Simulation summary

According to DFT-PBEsol, TaRu (Cmcm, no. 63) (using the TaCu cell parameters) (remark: doubtful) has a mean Fermi velocity of 3.551 10⁵ m/s.
At the DFT-PBEsol level, NiAs-type ScTe (P6₃/mmc, no. 194) ((101̄0) biaxial strain, ε = -1.5%) (remark: doubtful) shows a mean Fermi velocity of 3.131 10⁵ m/s.
At the GW (G₀W₀@PBEsol) level, TiC (P-6m2) (on the lattice of MoC) (remark: doubtful) shows a mean Fermi velocity of 3.384 10⁵ m/s.
According to SCAN, Ni2CuIn (P4/mmm) (remark: doubtful) has a mean Fermi velocity of 3.925 10⁵ m/s.
At the DFT (r2SCAN) level, gamma-ZrH ((001) biaxial strain, ε = -0.8%) (remark: doubtful) shows a mean Fermi velocity of 3.407 10⁵ m/s.
According to DFT (LDA), MgGa₃ (Pm3̄m, no. 221) (remark: doubtful) has a mean Fermi velocity of 12.32 10⁵ m/s.
At the mBEEF level, CaIn₂Sb (P4/mmm, no. 123) (under an applied pressure of 3 GPa) (remark: doubtful) shows a mean Fermi velocity of 7.734 10⁵ m/s.
At the DFT (r2SCAN) level, L12 ZrAl₃ (Pm3̄m, no. 221) (remark: doubtful) shows a mean Fermi velocity of 7.497 10⁵ m/s.
At the hybrid DFT (HSE06) level, NbN (Fm3̄m, no. 225) shows a mean Fermi velocity of 10.22 10⁵ m/s, a shear modulus (Hill average) of 144.9 GPa, a Young's modulus (Hill average) of 381.5 GPa, an elastic constant C11 of 731.0 GPa, an elastic constant C12 of 153.5 GPa and an elastic constant C44 of 87.81 GPa. When NbN (Fm-3m) is measured, the shear modulus is 165 GPa (Voigt average of elastic constants measured by neutron scattering), the Young's modulus is 360 GPa (cubic, 298 K), the C11 is 608 GPa (295 K, neutron scattering), the C12 is 134 GPa (295 K, neutron scattering) and the C44 is 117 GPa (295 K, neutron scattering).
At the OFR2 level, SrTaO₂ (C2/m, no. 12) (using the CaTaO₂ cell parameters) (remark: doubtful) shows a mean Fermi velocity of 6.389 10⁵ m/s.
At the optB88-vdW level, Ti2MoPt (P4/mmm) (remark: doubtful) shows a mean Fermi velocity of 3.108 10⁵ m/s.
At the LAK level, Cu2AuSn (Cmmm) (on the lattice of Cu2InSn) (remark: doubtful) shows a mean Fermi velocity of 8.668 10⁵ m/s.
At the LAK level, AgCu (P4/mmm, no. 123) ([100] axis strained uniaxially by -1%) (remark: doubtful) shows a mean Fermi velocity of 12.52 10⁵ m/s.
According to hybrid DFT (HSE06), InBi (P4/mmm, no. 123) (under an applied pressure of 4 GPa) (remark: doubtful) has a mean Fermi velocity of 10.44 10⁵ m/s.
At the DFT (r2SCAN) level, TiMoRu₂ (P4/mmm, no. 123) (ε_biax = +1.6% in the (100) plane, all other strains zero) shows a mean Fermi velocity of 4.415 10⁵ m/s, an energy relative to the unstrained cell of 12.70 meV/atom and a mean in-plane stress, positive in tension of 9.038 GPa.
According to DFT-PBEsol, InBPSb (Pmmm) (remark: doubtful) has a mean Fermi velocity of 9.340 10⁵ m/s.